rhombohedral GaAlO3 in R3c (+1.5% (10-10) biaxial strain) was studied in DFT-PBEsol, where its theoretical bandgap equals 3.6 eV. In the lab, GaAlO3 (alloy, R-3c) shows a band gap of 6.45 eV (film, XPS energy-loss onset).

Within mBJ, tetragonal Mg2SnSiN4 in I-4 (+3% (100) biaxial strain) is found to have a theoretical bandgap of 3.1 eV.

orthorhombic Cd2Zn3O5 in Imm2 (cell parameters taken from Mg2Zn3O5) was studied in DFT-PBEsol, where its theoretical bandgap equals 0.0 eV. In the lab, Cd0.4Zn0.6O (alloy, wurtzite, P63mc) shows an optical gap of 2.95 eV (direct, electrodeposited polycrystalline film, optical transmission).

Within DFT-PBE, SiC7 in P-43m is found to have a theoretical bandgap of 2.7 eV.

Within DFT-PBE, YRh2Si2 in I4/mmm is found to have a theoretical bandgap of 0.0 eV.

Within PBEsol0, AsAl2BN4 in Pm is found to have a theoretical bandgap of 2.9 eV.

rhombohedral InBNAs in R3m (cell parameters taken from GaBNAs) was studied in DFT-PBE, where its theoretical bandgap equals 0.0 eV.

Within HSE06@PBE, trigonal Mo2S3Te in P3m1 is found to have a theoretical bandgap of 0.8 eV.

Within DFT-PBE, trigonal Zn2SSe in P3m1 is found to have a theoretical bandgap of 1.5 eV.

orthorhombic KScTi2O6 in Amm2 was studied in DFT-r2SCAN, where its theoretical bandgap equals 2.8 eV.

Within DFT-HSE06, trigonal LiAgGa2O4 in P3m1 is found to have a theoretical bandgap of 0.0 eV.

MnFe2Pt2Ni7 in Pmmm was studied in DFT-PBEsol, where its theoretical bandgap equals 0.0 eV.

Within PBEsol+D3(BJ), hexagonal In2AlB3N6 in P-6 is found to have a theoretical bandgap of 2.0 eV.

monoclinic ScTaO4 in P21 (-0.5% axial strain in the [100] direction) was studied in LAK, where its theoretical bandgap equals 3.8 eV.

orthorhombic ScTi2V in Pmm2 (cell parameters taken from ScHf2V) was studied in DFT-PBE, where its theoretical bandgap equals 0.0 eV.

Within r2SCAN+rVV10, AlB5N4P2 in Amm2 is found to have a theoretical bandgap of 0.0 eV.